As measured, BaAg2 (Imma) has a volume of 28.16 Å³/atom (diffraction). We ran HSE06 on BaAg₂ (space group Cmmm, #65) and found that its mean atomic volume is 30.8 Å³/atom.
We ran r2SCAN on Zr₄TiTaN₆ (space group Amm2, #38) (ε_biax = -1% in the (100) plane) and found that its maximum first-shell bond length around titanium is 2.224 angstrom and its ε_zz (z normal to the (100) plane) is 0.519 %.
When rutile-type PdF2 (space group P42/mnm) is calculated with PBEsol+DMFT, the largest persistent d-electron local moment in the paramagnet is 1.854 Bohr magnetons and the largest instantaneous d-shell magnetic moment is 1.893 Bohr magnetons.
We ran PBEsol on ordered SnS₀.₂Te₀.₈ (space group Imm2, #44) (under 8 GPa pressure) and found that its maximum first-shell bond length around sulfur is 2.967 angstrom and its (V − V_0)/V_0 is -13.07 %.
When LiCd₂GaSe₄ (space group I4̄2m, #121) is calculated with vdW-DF-C09, the formation energy is -0.74 eV per atom.
We ran PBEsol on HfTa2Fe3 (space group P4/mmm) and found that its crystallographic density D_x is 13.82 g cm⁻³, its avg. NN distance r_NN is 2.619 angstrom, its lattice parameter a is 3.044 angstrom, its c-axis length is 9.180 angstrom and its Hf-site bond length averaged over the 8 nearest neighbours is 2.697 angstrom.
When CaMg (space group Pm3̄m, #221) is calculated with HSE12s+SOC, the elastic stiffness coefficient c44 is 26.67 GPa, the Poisson's ratio (Voigt–Reuss–Hill average) is 0.247, the longitudinal sound velocity v_l (polycrystalline) is 5.204 km s⁻¹, the shear sound speed (polycrystalline) is 3.016 km s⁻¹ and the Debye temperature from elastic constants is 313.8 K.
We ran MACE-MPA-0 (machine-learned potential) on SbSnPS₆ (space group R3, #146) and found that its elastic stiffness coefficient c44 is 16.24 GPa, its Poisson's ratio (Voigt–Reuss–Hill average) is 0.313, its longitudinal sound velocity v_l (polycrystalline) is 4.101 km s⁻¹, its shear sound speed (polycrystalline) is 2.139 km s⁻¹ and its Debye temperature from elastic constants is 253.5 K.
When LaFe₂Zn₂C (space group P4/mmm, #123) is calculated with mBEEF, the net spin moment is 0.65 μB per atom.
When TaCo₂Al₃ (space group P4/mmm, #123) is calculated with PET-OMat-S (machine-learned potential), the mean atomic volume is 13.3 Å³/atom.
We ran r2SCAN on YSc2InN4 (space group Pmmm) and found that its formation energy is -1.54 eV per atom.
When MgZnGaAl₂ (space group I4mm, #107) is calculated with r²SCAN+SOC, the mean atomic volume is 18.0 Å³/atom.
When Sr₂TeSe₂ (space group I4/mmm, #139) is calculated with SG4, the electron effective mass m* is 0.30 m_e.
We ran WC on Sr4Zr4O11 (space group Amm2) (remark: doubtful: the gap is so narrow that the bands may be crossed or inverted) and found that its computed band-gap energy is 0.11 eV.
When Ge2Bi2S5 (space group P-3m1) is calculated with HSE06, the onset energy of strong light absorption (abs. coeff. 10/μm) is 1.750 eV, the R(589 nm) is 50.48 %, the index of refraction n for 589 nm light is 5.655, the k at 589 nm is 1.180, the index of refraction n for 193 nm light is 0.794 and the k at 193 nm is 1.970.
We ran HSE06 on RbMgCuTe₂ (space group I4̄m2, #119) ([110] axis strained uniaxially by +3%) and found that its average Poisson strain is -0.816 %.